Calculated properties

A freestanding sheet of monoclinic MoSeTe (Cm, #8) (1-layer) was studied in r2SCAN+rVV10, where its energy of cleavage equals 0.4 J/m2.

cubic Li4Mg3Hg (Im-3m, #229) was studied in DFT-PBE, where its enthalpy of formation equals -0.2 eV/atom.

ZrTiSe4 (P2/m) was studied in MACE-MPA-0 (machine-learned potential) (remark: doubtful: it includes the strain energy of another functional's geometry), where its enthalpy of formation equals -1.2 eV/atom.

Within PBE0@PBE, AgNO2 (Imm2) is found to have a theoretical electronic band gap of 3.5 eV.

Within DFT-PBEsol, Ba substituting for La (6-fold site) in monoclinic La3Ag4Sn4 (C2/m, #12) (substituted fraction x = 1/9) is found to have a density of electronic states g(E) within roughly 0.4 eV on either side of the Fermi level of 0.332 states/eV per atom.

A neutral vacant In site in rhombohedral Mg2In3AlO8 (R-3m, #166) (28-atom simulation cell) was studied in WC, where its total spin magnetic moment of the cell equals 3 μ_B and its largest atomic spin magnetic moment equals 0.432 μ_B.

Within MS2, hexagonal LaPt3Ga2 (P6/mmm, #191) is found to have a density of electronic states g(E) within roughly 0.4 eV on either side of the Fermi level of 0.382 states/eV per atom.

the trigonal Ga3As2Sb (11-20) surface (P3m1, #156) (6.2 Å slab) was studied in DFT-PBEsol, where its ionization potential (IP) equals 4.9 eV.

The (110) surface of Y2PtZn (P4/mmm) (7.5 Å film) was studied in DFT-PBEsol, where its density of electronic states g(E) within roughly 0.2 eV on either side of the Fermi level equals 0.760 states/eV per atom.

A neutral Nb-on-Ta antisite defect in cubic TaNbCo4 (F-43m, #216) (24-atom cell, chemical potentials of the pure elements) was studied in MACE-MPA-0 (machine-learned potential), where its defect formation enthalpy ΔHf equals 0.2 eV.

The (110) surface of cubic aluminum nitride (AlN) (F-43m, #216) (10.8 Å slab) was studied in DFT-PBE, where its theoretical lowest direct band-gap energy E_dir equals 2.728 eV. When AlN (F-43m) is measured, the smallest direct gap is 5.93 eV (film, spectroscopic ellipsometry).

Within DFT-PBE, a neutral Sb-on-Te antisite defect (site 2 of 5) in monoclinic GST (Ge2Sb2Te5) (Cm, #8) (36-atom simulation cell) (remark: doubtful: the moment doesn't fit the electron count, so bands are partly filled on this k-mesh) is found to have a total spin magnetic moment of the cell of 0.762 μ_B and a largest atomic spin magnetic moment of 0.207 μ_B.

the hcp yttrium (10-11) surface (5.4 Å slab) was studied in DFT-PBE (remark: doubtful: it includes the strain energy of another functional's geometry), where its surface energy γ equals 1.0 J/m2.

Within DFT-PBE, the C11b molybdenum digermanide (110) surface (7.1 Å slab) is found to have a mean nearest-neighbor separation of 2.609 Å, a slab thickness between the outermost nuclei of 4.875 Å and a minimum nearest-neighbour distance of 2.566 Å.

A freestanding sheet of monoclinic CdMgCl4 (C2/m, #12) (1-layer) was studied in PBEsol+D3(BJ), where its CBM effective mass equals 0.48 m_0.

tetragonal HfZrGe2O8 (I-4m2, #119) was studied in DFT-PBEsol, where its directionally averaged hole effective mass (harmonic mean) equals 2.303 m_0.